r2SCAN+rVV10 predicts that Li2MgTl in Fm-3m has a ΔE_f of -0.22 eV per atom. In the lab, Ta2N (P-31m) shows a formation enthalpy of -270.7 kJ/mol (298.15 K, combustion bomb calorimetry). PBEsol predicts that Ta2N in P-31m has a ΔE_f of -1.06 eV per atom. r²SCAN predicts that a (1 1 0)-oriented Hf2Se3 surface in Cc has a surface formation energy of 0.69 J/m2. DD-RSH-CAM with spin-orbit coupling predicts that HgMoO4 (mercuric molybdate) in C2/c has a calculated energy gap of 4.45 eV.